DFT results

| compound | space group | case | functional | remark | result | lab value |
|---|---|---|---|---|---|---|
| orthorhombic lanthanum copper oxide (La2CuO4) | Fmmm | - | MACE-MPA-0 (machine-learned potential) | - | V/N 14.7 Å³ per atom | volume 13.65 Å³/atom (diffraction) |
| orthorhombic Ag-Cu-Sn compound AgCu2Sn(001) slab | Cmcm | 6.6 Å film | GGA-PBEsol | - | mean nearest-neighbour distance 2.681 Å; geometric slab thickness excluding atomic radii 4.732 Å; minimum atomic pair distance r_min 2.604 Å | - |
| rutile GeO2 | P4_2/mnm | - | GGA-PBE | doubtful: it includes the strain energy of another functional's geometry | ΔEf -1.59 eV atom⁻¹ | formation enthalpy -580 kJ/mol (α, tetragonal) |
| wurtzite GaP(10-10) slab | - | 13.3 Å film | r²SCAN | - | mean nearest-neighbour distance 2.323 Å; geometric slab thickness excluding atomic radii 11.49 Å; minimum atomic pair distance r_min 2.244 Å | - |
| trigonal H2NiO2 | P-3m1 | sheet, 3 layers | r²SCAN | - | electron band mass 0.75 m0 | - |
| trigonal CdZn5S3Se3 | P3m1 | P on the S site (P(S)) (site 2 of 3), 1 in 9 | GGA-PBEsol | doubtful | total spin moment per cell 0.454 μB; largest single-site spin moment (m_max) 0.039 μB | - |
| cubic Mn-Ga compound MnGa(001) slab | P2_13 | 4.7 Å film | GGA-PBEsol | - | surface energy σ 1.42 J/m2 | - |
| CoPd2Ni3 | Amm2 | - | MACE-MPA-0 (machine-learned potential) | - | V/N 12.6 Å³ per atom | - |